Computed values

At the GGA-PBEsol level, RuAl5 (Amm2) shows a density of 4.355 g/cm3, a nearest-neighbor distance averaged over all atoms of 2.649 Å, a lattice parameter a of 4.377 Å, a lattice constant b of 2.970 Å, a c-axis length of 13.84 Å and an avg. NN distance at the Ru site (12 neighbors) of 2.730 Å.

At the r2SCAN meta-GGA level, ZrMoCSi (R3m) shows a density of 6.486 g/cm3, a nearest-neighbor distance averaged over all atoms of 2.302 Å, a lattice parameter a of 3.267 Å, a c-axis length of 18.88 Å and an avg. NN distance at the Zr site (3 neighbors) of 2.283 Å.

According to GGA-PBEsol, ZrTi2N3 (P-3m1) (P-3m1 order with 17% unlike pairs) has a density of 6.258 g/cm3, a nearest-neighbor distance averaged over all atoms of 2.151 Å, a lattice parameter a of 3.060 Å and a c-axis length of 14.99 Å.

At the rev-vdW-DF2 level, chromium antimony trisulfide (P3m1) shows a density of 3.979 g/cm3, a nearest-neighbor distance averaged over all atoms of 2.414 Å, a lattice parameter a of 3.782 Å, a c-axis length of 9.095 Å and an avg. NN distance at the Cr site (4 neighbors) of 2.289 Å.

Measurements on LaCo5 (P6/mmm) find a density of 8.03 g/cm³ (approximate) and a = 5.109, c = 3.967 Å (293 K, time-of-flight neutron powder diffraction). According to GGA-PBEsol, CaCu5-type LaCo5 has a density of 8.720 g/cm3, a nearest-neighbor distance averaged over all atoms of 2.494 Å, a lattice parameter a of 4.928 Å, a c-axis length of 3.926 Å and an avg. NN distance at the La site (18 neighbors) of 3.049 Å.

In experiments on SrMgH4 (Cmc21), a = 3.966, b = 13.685, c = 5.575 Å (295 K, neutron powder diffraction, on the paper's own axes). According to GGA-PBE, SrMgH4 (Cmc21) has a density of 2.555 g/cm3, a nearest-neighbor distance averaged over all atoms of 2.011 Å, a lattice parameter a of 3.958 Å, a lattice constant b of 13.57 Å, a c-axis length of 5.615 Å and an average distance from the H site to its first coordination shell of 1.959 Å.

At the GGA-PBE level, GeSc2S2Te2 (I-4m2) shows a density of 4.606 g/cm3, a nearest-neighbor distance averaged over all atoms of 2.701 Å, a lattice parameter a of 5.749 Å, a c-axis length of 10.51 Å and an avg. NN distance at the Sc site (6 neighbors) of 2.819 Å.

When Cs2NaBiF6 (Fm-3m) is measured, a = 9.19 Å (diffraction). According to DFT-LDA, Cs2NaBiF6 (Fm-3m) has a density of 5.714 g/cm3, a nearest-neighbor distance averaged over all atoms of 2.411 Å, a lattice parameter a of 8.926 Å and an avg. NN distance at the Bi site (6 neighbors) of 2.240 Å.

In experiments on unstrained NaF (cubic, Fm-3m), the density is 2.79 g/cm³ (single crystal, 298 K). According to GGA-PBE, rock-salt sodium fluoride (uniaxial strain ∥ [110]: -1%) has a density of 2.709 g/cm3, a nearest-neighbor distance averaged over all atoms of 2.340 Å, a min. Na–1NN distance of 2.340 Å, a maximum distance from Na to its first-shell neighbors of 2.351 Å and a mean lateral strain ε_lat of 0.242 %.

At the GGA-PBEsol level, Mg4S2SeTe (Imma) (62% unlike-species pairs, Imma ordering) shows a density of 3.789 g/cm3, a nearest-neighbor distance averaged over all atoms of 2.673 Å, a lattice parameter a of 7.697 Å, a lattice constant b of 10.88 Å and a c-axis length of 7.702 Å.

According to GGA-PBEsol, VNbO4 (Cmmm) (spins alternating (010) planes) has a density of 5.339 g/cm3 and a nearest-neighbor distance averaged over all atoms of 1.972 Å.

According to PBE+D3(BJ), Ti5S7Se3 (P3m1) has a density of 4.149 g/cm3, a nearest-neighbor distance averaged over all atoms of 2.444 Å, a lattice parameter a of 3.392 Å, a c-axis length of 28.14 Å and an avg. NN distance at the Ti site (6 neighbors) of 2.449 Å.

According to PBE+D3(BJ), TaSnS2Se2 (P-6m2) has a density of 6.683 g/cm3, a nearest-neighbor distance averaged over all atoms of 2.605 Å, a lattice parameter a of 3.502 Å, a c-axis length of 12.20 Å and an avg. NN distance at the Sn site (6 neighbors) of 2.595 Å.

At the GGA-PBEsol level, HgSn2 (Fm-3m) shows a density of 8.636 g/cm3, a nearest-neighbor distance averaged over all atoms of 3.013 Å, a lattice parameter a of 6.958 Å and an avg. NN distance at the Hg site (8 neighbors) of 3.013 Å.

At the GGA-PBE level, Cu2GaN2I (I-4m2) shows a density of 6.866 g/cm3, a nearest-neighbor distance averaged over all atoms of 2.191 Å, a lattice parameter a of 3.907 Å and an avg. NN distance at the Ga site (4 neighbors) of 2.070 Å.

Experimentally, SnO2 (tetragonal, hexagonal or orthorhombic) has a density of 6.95 g/cm³. According to GGA-PBEsol, cubic tin dioxide (Pa-3) has a density of 7.469 g/cm3, a nearest-neighbor distance averaged over all atoms of 2.090 Å, a lattice parameter a of 5.118 Å and a shortest Sn–X distance (X any atom) of 2.090 Å.

According to GGA-PBE, ZrVSi2 (Pmc21) has a density of 5.253 g/cm3, a nearest-neighbor distance averaged over all atoms of 2.508 Å, a lattice parameter a of 3.713 Å, a lattice constant b of 5.087 Å, a c-axis length of 6.639 Å and an avg. NN distance at the V site (7 neighbors) of 2.666 Å.

According to GGA-PBEsol, ZrTaIrZn (P4mm) has a density of 12.99 g/cm3, a nearest-neighbor distance averaged over all atoms of 2.730 Å, a lattice parameter a of 3.227 Å, a c-axis length of 6.500 Å and an avg. NN distance at the Ir site (14 neighbors) of 2.984 Å.

As measured, unstrained Ga (alpha (A11), Cmce) has a density of 5.91 g/cm³. At the GGA-PBE level, gallium-II (I-43d) (uniaxial strain ∥ [110]: +3%) shows a density of 6.061 g/cm3, a nearest-neighbor distance averaged over all atoms of 2.833 Å, a min. Ga–1NN distance of 2.833 Å, a maximum distance from Ga to its first-shell neighbors of 2.909 Å and a mean lateral strain ε_lat of -1.014 %.

At the GGA-PBE level, InAlN2 (P-4m2) shows a density of 5.375 g/cm3, a nearest-neighbor distance averaged over all atoms of 1.991 Å, a lattice parameter a of 3.321 Å, a c-axis length of 4.755 Å and a shortest In–X distance (X any atom) of 2.163 Å.

At the GGA-PBE level, Au2PbS3 (Cc) shows a density of 5.506 g/cm3, a nearest-neighbor distance averaged over all atoms of 2.377 Å, a lattice parameter a of 7.814 Å, a lattice constant b of 16.05 Å, a c-axis length of 6.709 Å and a lattice angle β of the conventional cell of 91.58 deg.

At the GGA-PBE level, WSe3 (P4/nmm) shows a density of 4.688 g/cm3, a nearest-neighbor distance averaged over all atoms of 2.359 Å, a lattice parameter a of 6.702 Å and an average distance from the Se site to its first coordination shell of 2.415 Å.

According to GGA-PBE, NiAg (R-3m) has a density of 9.644 g/cm3, a nearest-neighbor distance averaged over all atoms of 2.713 Å, a lattice parameter a of 2.741 Å, a c-axis length of 13.22 Å and an avg. NN distance at the Ag site (12 neighbors) of 2.727 Å.

According to GGA-PBEsol, Zr2SnO3 (P-6m2) has a density of 6.929 g/cm3, a nearest-neighbor distance averaged over all atoms of 2.312 Å, a lattice parameter a of 3.114 Å, a c-axis length of 9.962 Å and an avg. NN distance at the Sn site (14 neighbors) of 3.084 Å.